AgCu2Sn (F-43m, cubic)
functional: PBE
enthalpy of formation: 0.12 eV per atom

GaI3, atomically thin sheet, cell parameters taken from InI3
functional: PBE
theoretical lowest direct bandgap: 1.598 eV

TaMoN2 (Imm2), +1.2% uniaxial strain along [010]
functional: PBEsol
distance from Ta to its farthest first-shell neighbor: 2.212 Å
⟨ε_⊥⟩: -0.299 %

HAlO2 (Pnma, orthorhombic), cell parameters taken from HGaO2
functional: PBEsol
remark: without LO-TO splitting
highest phonon wavenumber at q = 0 (without LO–TO splitting): 2974 cm^-1
expt.: unstrained HAlO2 (boehmite, orthorhombic, Cmc21): highest zone-centre phonon 3290 cm⁻¹ (powder, 300 K, FTIR)